{"compound": "CdZnS2", "space_group": "P3m1", "system": "neutral S interstitial, 32-atom cell", "method": "PBE+D4", "theoretical widest gap near the Fermi level [eV]": 1.099, "theoretical gap between filled and empty levels [eV]": 1.099}
{"compound": "MnP-type rhodium germanide (001)", "system": "9.7 Å film", "method": "PBE", "surface energy [J/m²]": 1.47}
{"compound": "CuPt-ordered In2AsSb", "space_group": "R3m", "method": "r2SCAN", "lattice constant a [Å]": 4.480, "lattice constant c [Å]": 21.98}
{"compound": "tetragonal WSi2", "space_group": "I4/mmm", "system": "(110) surface, 13.6 Å film", "method": "r2SCAN", "work function [eV]": 4.25, "experimental value": "WSi2 (I4/mmm): work function = 4.7 eV (300 K)"}
{"compound": "SnSi3", "space_group": "Cmcm", "system": "(001) surface, 4.0 Å film, hydrogen-capped", "method": "HSE06@PBE", "theoretical smallest direct gap [eV]": 2.737}
{"compound": "rock-salt titanium nitride", "space_group": "No. 225", "system": "neutral N self-interstitial (N_i), 32-atom cell", "method": "r2SCAN", "largest shift of a host atom [Å]": 0.648}
{"compound": "Mg3AsP", "space_group": "No. 67", "method": "SevenNet-0 (machine-learned potential)", "elastic Debye temperature [K]": 400.5}
{"compound": "AgPb (110)", "space_group": "No. 221", "system": "15.5 Å film", "method": "r2SCAN", "remark": "doubtful: it includes the strain energy of another functional's geometry", "surface energy [J/m²]": 0.51}
{"compound": "luzonite-type InGa3N4", "method": "GFN1-xTB (tight binding)", "volume [Å³ per atom]": 13.8}
{"compound": "SrSi6N8", "space_group": "No. 44", "system": "C-on-N substitution (C_N) (site 1 of 3), 12.5% C", "method": "PBEsol+D3(BJ)", "net spin moment of the cell [μB]": 1, "largest spin moment on one atom [μB]": 0.210}
{"compound": "In3Ga2P4As", "space_group": "No. 8", "system": "neutral antisite As on the P sublattice (As_P) (site 3 of 4), 30-atom cell, from the pure elements", "method": "PBEsol", "remark": "doubtful", "formation energy [eV]": 0.17}
{"compound": "cubic diamond (carbon)", "method": "LDA", "theoretical smallest direct gap [eV]": 5.576, "experimental value": "smallest direct gap = 7.12 eV (diamond, onset of direct absorption, natural diamond, optical absorption)"}
{"compound": "rutile-type silica", "method": "BKS (force field)", "volume [Å³ per atom]": 7.6, "experimental value": "volume = 7.75 Å³/atom (diffraction)"}
{"compound": "SnPtS4", "space_group": "C2/m", "system": "Cl substituting for S (next to 2 Pt and 1 Sn), 1 in 24", "method": "mBJ", "theoretical widest gap near the Fermi level [eV]": 1.221, "theoretical gap between filled and empty levels [eV]": 0.000}
{"compound": "Cd3S2Se", "space_group": "No. 119", "method": "r2SCAN", "lattice constant a [Å]": 4.218, "lattice constant c [Å]": 17.87}
{"compound": "Zn2PBr", "space_group": "R3m", "system": "Si substituting for P, under +1% of biaxial strain in the (0001) plane (on the ordered crystal's own axes), 1 in 7", "method": "PBE", "remark": "doubtful: the moment doesn't fit the electron count, so bands are partly filled on this k-mesh", "net spin moment of the cell [μB]": 0.555, "largest spin moment on one atom [μB]": 0.054}
{"compound": "Hf2ZrCN2", "space_group": "P-3m1", "system": "neutral C-on-N antisite, 24-atom cell", "method": "revPBE", "density of states within about 0.4 eV of the Fermi level [states/eV per atom]": 0.257}
{"compound": "WTaTe4", "space_group": "No. 187", "system": "Bi-on-Ta substitution (Bi_Ta), 1 in 4", "method": "LDA", "remark": "doubtful: it includes the strain energy of another functional's geometry", "substitution energy [eV]": 2.65}
{"compound": "Y4HfTi2SnO14", "space_group": "No. 12", "method": "PBEsol", "theoretical band gap [eV]": 2.99}
{"compound": "Ti2Ta2NbVSi12", "space_group": "No. 5", "method": "r2SCAN", "mean distance from V to its 10 nearest neighbours [Å]": 2.636, "mean distance from Nb to its 10 nearest neighbours [Å]": 2.690}
{"compound": "HfTeSe", "space_group": "P3m1", "system": "S substituting for Se, 1 in 9", "method": "LAK", "density of states within about 0.4 eV of the Fermi level [states/eV per atom]": 0.142}
{"compound": "NiCr2Te4 (001)", "space_group": "No. 12", "system": "11.9 Å film", "method": "MACE-MPA-0 (machine-learned potential)", "surface energy [J/m²]": 0.80}
{"compound": "rutile WO2", "space_group": "P42/mnm", "system": "(100) surface, 12.3 Å film", "method": "LDA", "surface energy [J/m²]": 2.17}
{"compound": "LiCoF4 (010)", "space_group": "No. 14", "system": "9.6 Å film", "method": "r²SCAN+rVV10", "remark": "not the ground state", "ionization potential [eV]": 8.39}